Formula; Symmetry; System; observed; Functional; HSE06-BTE ⟨κl⟩ at 300 K [W/mK]; Lowest principal lattice thermal conductivity (LTC) at 300 K from an HSE06 phonon BTE calculation [W/mK]; Lattice thermal conductivity anisotropy ratio κ_max/κ_min at 300 K (BTE, HSE06); HSE06 mean relative line width of the phonon modes at 300 K from the Peierls-Boltzmann equation [%]; κC/(κP + κC) at 300 K (phonon BTE, HSE06) [%]
TlCuZrSe3; Cmcm; temperature: 300; thermal conductivity 0.88 W/(m K) (295 K); Boltzmann equation in the hybrid HSE06; 0.91; 0.29; 4.57; 7.52; 22.89